[RPBE] LiF in Fm-3m: clamped-ion dielectric permittivity ε(∞) = 2.01 [measured: electronic permittivity 1.92]
[vdW-DF3-opt2] defect chalcopyrite HgIn2Te4: a = 6.283 Å, c-axis length = 12.500 Å [measured: a = 6.186, c = 12.37 Å (defect chalcopyrite, 298 K, structure assignment uncertain)]
[BLYP] Rb4Ge(P2S6)2 in C2/c: volume = 34.5 Å3/atom [measured: volume 27.35 Å³/atom (293 K, diffraction)]
[B3LYP] D-type Er2S3, structure from r2SCAN relaxation (remark: 4f levels left out): theoretical minimum direct band gap = 2.77 eV [measured: band gap 2.58 eV (monoclinic, single crystal)]
[B3LYP] La3CuO2S3 in Pnma, structure from r2SCAN relaxation: theoretical energy gap = 2.32 eV
[r²SCAN] corundum-type Mg4Ta2O9: highest Γ-point phonon frequency including LO-TO splitting = 827 cm-1
[PBE+D3, Reuss's bound, as under hydrostatic pressure] RbTi2(PO4)3 in R-3c: B0 = 113 GPa [measured: bulk modulus 104 GPa (R-3c, single crystal, high-pressure single-crystal XRD)]
[revPBE+D3] rhombohedral perovskite CsGeI3: a = 8.363 Å, c-axis length = 10.484 Å [measured: a = 8.358, c = 10.61 Å (293 K, diffraction)]